DFT results

Formula & Space group & Case & measured & Theory & Remark & Result \\
\hline
chalcostibite CuSbS$_{2}$ & Pnma & - & smallest direct gap = 1.41 eV (orthorhombic chalcostibite, powder, UV-VIS-NIR diffuse reflectance) & MS-PBEl & - & theoretical min. direct gap 0.933 eV \\
TiVS2Se2 & P-3m1 & - & - & rVV10 & - & atomic volume 20.1 A^3/atom \\
InGaI6 & C2 & - & - & rVV10 & - & theoretical energy gap 0.73 eV \\
potassium gold iodide (K$_{5}$AuI$_{4}$) & C2/m & - & - & HSE & - & theoretical min. direct gap 3.935 eV \\
scandium indium aluminum nitride (ScIn$_{2}$AlN$_{4}$) & Cmmm & - & - & GGA-PBEsol & - & effective mass of electrons 0.16 m₀ \\
HfTi2Cr & Immm & - & - & HSE & - & theoretical energy gap 0.00 eV \\
Rb2HfBr6 & Fm-3m & - & - & AM05 & - & theoretical energy gap 3.23 eV \\
TaAl$_{3}$ intermetallic & P4/mmm & - & - & r²SCAN & - & elastic-constant Debye temperature T$_{D}$ 358.1 K \\
Li$_{3}$Pb intermetallic & Fm$\bar{3}$m & pressurized to 3 GPa & Li3Pb (Fm-3m) at ambient pressure: volume = 18.69 Å³/atom (diffraction) & LDA & - & atomic volume 15.7 A^3/atom \\
ordered Sn$_{0.25}$Si$_{0.375}$Ge$_{0.375}$ & Pm & - & - & HSE & - & E$_{f}$ 0.12 eV/atom \\
Ru$_{2}$AlNi intermetallic & Pmm2 & - & - & GGA-PBEsol & - & room-temperature resistivity 17.9 μΩ-cm \\
strontium zirconium oxide (Sr$_{2}$ZrO$_{4}$) & Pbam & - & - & evGW0@r²SCAN & - & theoretical energy gap 5.47 eV \\
InB$_{3}$As$_{4}$ & Cm & - & - & OFR2 & - & E$_{f}$ 0.11 eV/atom \\
hafnium gallium nitride (Hf$_{2}$GaN) & R3m & pressurized to 2.5 GPa & - & OFR2 & - & D(E) averaged from about 0.2 eV below to about 0.2 eV above E$_{F}$ 0.329 states/eV per atom; Fermi velocity averaged over the Fermi surface 5.367 10⁵ m/s \\
Al$_{3}$As$_{3}$Si$_{3}$SeS$_{2}$ & P31m & - & - & PBEsol+D3(BJ) & - & bulk modulus 42 GPa \\
NaGeP & R3m & - & - & N12 & - & atomic volume 21.2 A^3/atom \\
lithium yttrium sulfide (LiYS$_{2}$) & I4$_{1}$/amd & biaxially strained by -1.6% in the (001) plane & - & mBEEF & - & atomic volume 20.4 A^3/atom \\
Zr2AlC & P63/mmc & on the lattice of Ta2AlC & - & r²SCAN & - & room-temperature resistivity 29.0 μΩ-cm \\
MgCuZn$_{2}$ intermetallic & I4/mmm & - & - & HSE & - & D(E) averaged from about 0.2 eV below to about 0.2 eV above E$_{F}$ 0.206 states/eV per atom; Fermi velocity averaged over the Fermi surface 12.71 10⁵ m/s \\
bismuth iron oxide (BiFeO$_{3}$) & Pm & - & - & RPA@r²SCAN & not the ground state & E$_{f}$ -1.47 eV/atom \\
VTl2F4 & I4/mmm & +0.8% biaxial strain in the (001) plane & - & r²SCAN & - & magnetization M 0.43 μB/atom \\
TaAu intermetallic & P4/nmm & superlattice with 4/4 periodicity & - & EAM (force field) & doubtful: it relaxed to a cell whose proportions differ from the given one's by over 8% & atomic volume 18.0 A^3/atom \\
ordered SrSb$_{2.5}$As$_{0.5}$ & Cm & - & - & GGA-PBEsol & - & bulk modulus 36 GPa \\
ZnInGaZrN$_{4}$ & Pm & - & - & r²SCAN & - & E$_{f}$ -0.62 eV/atom \\